Calculated properties

With r2SCAN, we obtain for KSrI3 in Cmcm a volume per atom of 44 A^3/atom. With HSE06, we obtain for cristobalite-type aluminium orthophosphate in I-4 ([100] axis strained uniaxially by +2.25%) a volume per atom of 16 A^3/atom. Experimentally, unstrained AlPO4 (P3121) has a volume of 12.86 Å³/atom (diffraction). Calculations on YSc3In2N6 in P3m1 ((10-10) biaxial strain, ε = +1.5%) with PET-OMat-S (machine-learned potential) yield a volume per atom of 13 A^3/atom. With r2SCAN, we obtain for Sr3Sc2Ag2O5Se2 in I4/mmm a volume per atom of 17 A^3/atom. Calculations on antiperovskite K3OI with N12 yield a volume per atom of 30 A^3/atom. In the lab, it shows a volume of 29.49 Å³/atom (diffraction). With r2SCAN, we obtain for MnWPt10 in C2/m (remark: not the ground state) a volume per atom of 15 A^3/atom. Calculations on Ca2O2Br2Cl in Cm with LDA yield a volume per atom of 21 A^3/atom. With r2SCAN+rVV10, we obtain for CsLiGeF6 in P312 ((0001) biaxial strain, ε = +3%) a volume per atom of 17 A^3/atom. With r2SCAN+D3(BJ)-ATM, we obtain for In3AlSb4 in I-42m a volume per atom of 33 A^3/atom. With optB88-vdW, we obtain for Heusler NbCo2Al a volume per atom of 13 A^3/atom. Calculations on Zn2Cd3SSe4 in Imm2 (-0.75% biaxial strain in the (001) plane) with Stillinger-Weber (force field) yield a volume per atom of 25 A^3/atom. With PBEsol, we obtain for FePtF6 in R-3 a volume per atom of 13 A^3/atom. With PBEsol, we obtain for Nb4B2SnSb in P-6m2 a volume per atom of 16 A^3/atom. Calculations on tristrontium dibismuthide in P-3m1 with HSE06 yield a volume per atom of 41 A^3/atom. Calculations on KCdSbBrCl5 in P1 with PBEsol yield a volume per atom of 31 A^3/atom. Calculations on In5Al3N8 in Cm with HSE06 yield a volume per atom of 13 A^3/atom.